First-principles data

HSE06@PBE predicts that ordered CdS0.5Se0.5 (P3m1) has a calculated smallest direct gap of 1.633 eV. HSE06@PBE predicts that MgZn5O6 (P3m1) (-1% uniaxial strain along [1-100]) has a calculated smallest direct gap of 2.791 eV. r2SCAN gives yttrium orthoniobate (YNbO4) (P21) a calculated smallest direct gap of 3.341 eV. Measurements on YNbO4 (monoclinic fergusonite, C2/c) find a band gap of 4.56 eV (powder, 300 K, diffuse reflectance). HSE06@PBE predicts that vacancy-ordered double perovskite rubidium hexabromostannate(IV) (on the lattice of K2SnBr6) has a calculated smallest direct gap of 2.130 eV. HSE06 gives CdZnO2 (P-4m2) (+4.5% shear strain between [110] and [001]) a calculated smallest direct gap of 1.473 eV. LDA gives ScGe2SbTe5 (P3m1) a calculated smallest direct gap of 0.471 eV. HSE06 gives ordered Sn0.5Si0.5O2 (P-6m2) a calculated smallest direct gap of 4.432 eV. HSE06 gives GaYN2 (P3m1) a calculated smallest direct gap of 2.353 eV. HSE06 predicts that SnGeSi6 (R3m) has a calculated smallest direct gap of 0.757 eV. B3LYP predicts that cubic thallous iodide has a calculated smallest direct gap of 3.232 eV. In experiments on TlI (Cmcm), the band gap is 2.8 eV. HSE06@PBE gives SiGe2N4 (P21/m) (+1.5% shear strain between [001] and [010]) a calculated smallest direct gap of 4.183 eV. PBEsol gives RbPb2PBr2 (P-6m2) (+1% biaxial strain in the (0001) plane) (remark: doubtful: the gap is so narrow that the bands may be crossed or inverted) a calculated smallest direct gap of 0.128 eV. GW (G₀W₀@PBE) predicts that wurtzite gallium monoarsenide (P63mc) has a calculated smallest direct gap of 0.865 eV. Measurements on GaAs (F-43m) find a band gap of 1.42 eV (300 K, bulk). GW (G₀W₀@PBE) gives boron nitride (BN) (P-6m2) (-2.4% biaxial strain in the (0001) plane, other dimensions held) a calculated smallest direct gap of 6.372 eV. Measurements on BN (hexagonal (layered), P63/mmc) find a smallest direct gap of 6.42 eV (film, 300 K, photocurrent excitation spectroscopy). GW (G₀W₀@PBEsol) predicts that GaAlO3 (R-3) (at 4.5 GPa) has a calculated smallest direct gap of 6.752 eV. As measured, GaAlO3 (alloy, R-3c) has a band gap of 6.45 eV (film, XPS energy-loss onset). HSE03 predicts that KLaTi2O6 (P4/mmm) has a calculated smallest direct gap of 3.261 eV. HSEsol gives BaCaTi2O6 (Pmm2) a calculated smallest direct gap of 4.270 eV. HSEsol predicts that ordered Ga0.8In0.2N (R-3m) (+1% biaxial strain in the (0001) plane) has a calculated smallest direct gap of 2.017 eV. Experimentally, Ga0.8In0.2N (alloy, P63mc) has a band gap of 2.66 eV (film, 45 nm, band-edge photoluminescence peak). GW (G₀W₀@PBE) gives WMoSe2Te2 (P3m1) (at 4.5 GPa) (remark: doubtful) a calculated smallest direct gap of 1.644 eV. GLLB-SC predicts that Hf3Si3N8 (C2) has a calculated smallest direct gap of 3.614 eV. PBE+D3(BJ) predicts that Mg3Ga2O5Cl2 (I4/mmm) has a calculated smallest direct gap of 2.158 eV. PBEsol predicts that HfZrTi2O8 (P2) (+0.5% uniaxial strain along [010]) has a calculated smallest direct gap of 3.135 eV. PBE gives ordered In0.75Ga0.25Te (I422) (-2.4% uniaxial strain along [001]) (remark: doubtful: the gap is so narrow that the bands may be crossed or inverted) a calculated smallest direct gap of 0.058 eV. PBE predicts that K3BiO3 (P213) (-2.25% biaxial strain in the (111) plane) has a calculated smallest direct gap of 3.360 eV. HSE06 predicts that ordered Cd0.75Zn0.25Se (P3m1) (+3% uniaxial strain along [11-20]) has a calculated smallest direct gap of 1.645 eV. PBEsol gives GaBP2 (R3m) (+0.5% uniaxial strain along [0001]) a calculated smallest direct gap of 1.237 eV. HSE03 gives K3Mo2O7Cl (P63/mmc) a calculated smallest direct gap of 4.366 eV. PBE+D3(BJ) gives ordered In0.5Ga0.5S (R3m) (on the lattice of InGaSe2) a calculated smallest direct gap of 0.495 eV. HSE06@PBE gives SrPbHf2O6 (P4/mmm) a calculated smallest direct gap of 4.685 eV. HSE06@PBE predicts that Na2Zn3Te4 (P-43m) (+1% biaxial strain in the (111) plane, other dimensions held) has a calculated smallest direct gap of 1.790 eV. revPBE gives sphalerite (zinc(II) sulfide) (-1% biaxial strain in the (111) plane) a calculated smallest direct gap of 2.373 eV. In experiments on unstrained ZnS (zinc blende, F-43m), the band gap is 3.68 eV (direct, bulk). WC gives MgScGaO4 (R3m) a calculated smallest direct gap of 3.257 eV.